According to WC, tetragonal PbO$_{2}$ (No. 141) ((100) biaxial strain, ε = +1%) has a DOS within ~0.2 eV of E$_{F}$ of 0.609 states/eV per atom, an E$_{strain}$ of 1.990 meV/atom and an average in-plane normal stress (+ tensile, − compressive) of 1.702 GPa.
At the PBEsol level, Ga4B3As7 (R3m) (-1% biaxial strain in the (0001) plane) shows an E$_{strain}$ of 2.326 meV/atom and an average in-plane normal stress (+ tensile, − compressive) of -2.005 GPa.
At the PBEsol+DMFT level, Ca2ScRuO6 (C2/m) (on the lattice of Sr2ScRuO6) shows a largest screened d-shell local moment in the paramagnetic phase of 2.383 μB and a largest unscreened (instantaneous) d-shell local moment of 2.694 μB.
At the r²SCAN+D3(BJ) level, SOI2 (P21/c) (at 1 GPa) shows a reciprocal of the direction-averaged inverse hole effective mass of 0.834 m₀.
According to r²SCAN, trigonal LiGeBiS$_{3}$ (No. 156) has a formation enthalpy of -0.62 eV atom⁻¹.
At the r²SCAN level, monoclinic La$_{2}$Ru$_{2}$Al$_{2}$C (No. 12) shows a computed VBM–CBM gap of 0.00 eV.
According to mBJ, triclinic C$_{9}$H$_{8}$ClNO$_{3}$ (No. 2) (at 3 gigapascals) (remark: doubtful) has a reciprocal of the direction-averaged inverse hole effective mass of 5.385 m₀.
At the r²SCAN level, Pd5Mn (Cmmm) shows a computed VBM–CBM gap of 0.00 eV.
According to HSE12s, Ca2Al2Te5 (P-3m1) has a computed lowest direct bandgap of 1.073 eV.
At the r²SCAN level, Zr5S4 (I4/m) shows an atomic volume of 20.6 Å³/atom.
At the r²SCAN+rVV10 level, Fe7Sn7F34 (C2/m) (remark: not the ground state) shows an atomic volume of 13.8 Å³/atom.
According to MS1, hexagonal ordered GaTe$_{0.5}$Se$_{0.5}$ (No. 187) (P$\bar{6}$m2 ordering, 0% unlike pairs) (remark: doubtful: it includes the strain energy of another functional's geometry) has a relative energy taking the P$\bar{6}$m2 atomic ordering with 33% unlike-species pairs as zero of 0.124 meV/atom.
According to MS-PBEl, hexagonal ZnNi$_{5}$ (No. 189) has a total magnetic moment per atom of 0.41 Bohr magnetons per atom.
According to HSE06, trigonal Ba$_{3}$Mg$_{2}$Cu$_{2}$Bi$_{4}$ (No. 164) (+2% (0001) biaxial strain, out-of-plane dimension fixed) has a computed lowest direct bandgap of 0.395 eV.
When CuAlO2 (P63/mmc) is measured, a = 2.863, c = 11.314 Å. When CuAlO2 (delafossite, R-3m) is measured, the density is 5.06 g/cm³. At the HSE06 level, 2H-CuAlO2 (P63/mmc) shows an a-axis length of 2.856 angstrom, a c-axis lattice parameter of 11.31 angstrom, a mass density of 5.095 g/cm³, an average nearest-neighbor distance ⟨d$_{NN}$⟩ of 1.877 angstrom, a shortest Al–neighbor distance in the first coordination shell of 1.908 angstrom and a d$_{max}$ from Al to its first coordination shell of 1.908 angstrom.
At the LDA level, orthorhombic Ca$_{2}$SnSe$_{4}$ (No. 65) (remark: doubtful: the gap is so narrow that the bands may be inverted) shows an electron effective mass of 0.13 m₀.
At the PBEsol level, CaPt6B2 (P6/mmm) (at 4.5 GPa) shows a DOS within ~0.2 eV of E$_{F}$ of 0.295 states/eV per atom.
Experiment gives MnS (Fm-3m) a bulk modulus of 72 GPa. At the r²SCAN level, hexagonal MnS (No. 194) (remark: not the ground state; doubtful) shows a bulk modulus B of 85 GPa.
At the r²SCAN+SOC level, ZrTiCo2 (Fm-3m) shows a DOS within ~0.2 eV of E$_{F}$ of 0.590 states/eV per atom, a maximum site-projected spin moment of 1.443 μB and a maximum magnitude of the site-projected orbital moment of 0.046 μB.
At the HSE06 level, trigonal InAl$_{5}$P$_{3}$Sb$_{3}$ (No. 156) ((0001) biaxial strain, ε = +0.8%) shows a computed lowest direct bandgap of 0.283 eV.
According to r²SCAN+rVV10, monoclinic CrMn$_{2}$Cl$_{6}$ (No. 12) has a formation enthalpy of -1.57 eV atom⁻¹.
According to LDA, hexagonal La$_{2}$Se$_{2}$HF (No. 187) has a stiffness matrix element C13 of 51.42 GPa, a stiffness matrix element C33 of 127.2 GPa, a stiffness matrix element C44 of 55.65 GPa, a Poisson's ratio (Voigt–Reuss–Hill average) of 0.253, a longitudinal wave speed c$_{L}$ in a polycrystal of 4.948 km/s and an isotropic aggregate V$_{S}$ of 2.844 km/s.
At the HSE06 level, orthorhombic Cu$_{2}$ZnSiTe$_{2}$Se$_{2}$ (No. 42) (at 8 gigapascals) shows a computed VBM–CBM gap of 1.07 eV.
According to HSE06, trigonal GaAlPSb (No. 156) has a computed VBM–CBM gap of 0.00 eV.